Zr₂Ti₄MoN₇ [C2/m] was studied in GGA-PBEsol, where its mean atomic volume equals 10.1 Å^3/atom.
BaPdSbO₆ [P312] was studied in GGA-PBEsol, where its mean atomic volume equals 15.3 Å^3/atom.
Within r²SCAN, WCo2Ni [P4/mmm] is found to have a mean atomic volume of 11.4 Å^3/atom.
Hf3Zr2S8Te2 [Cm] was studied in r²SCAN+D3(BJ), where its mean atomic volume equals 24.8 Å^3/atom.
Within GGA-PBEsol, Ti3VS8 [Immm] is found to have a mean atomic volume of 18.4 Å^3/atom.
RhPd₂In₆ [P3̄m1] was studied in PET-OMat-S (machine-learned potential), where its mean atomic volume equals 22.4 Å^3/atom.
Within MACE-MPA-0 (machine-learned potential), NiCu₃Ag₃Zn [Amm2] is found to have a mean atomic volume of 14.4 Å^3/atom.
TaRu₃Si₂ [P4/mmm] was studied in rev-vdW-DF2, where its mean atomic volume equals 13.6 Å^3/atom.
Hf₂Fe₂IrRhAlIn [I2₁2₁2₁] was studied in r²SCAN, where its mean atomic volume equals 15.1 Å^3/atom.
Ti₃Ir [Immm] was studied in GGA-PBEsol, where its mean atomic volume equals 15.2 Å^3/atom. Measurements on Ti3Ir (Pm-3n) find a volume of 15.71 Å³/atom (diffraction).
Mg₇In₂ [P3̄1m] was studied in GGA-PBEsol, where its mean atomic volume equals 22.7 Å^3/atom.
AcZnAsO [P4/nmm] was studied in HSE, where its mean atomic volume equals 20.4 Å^3/atom.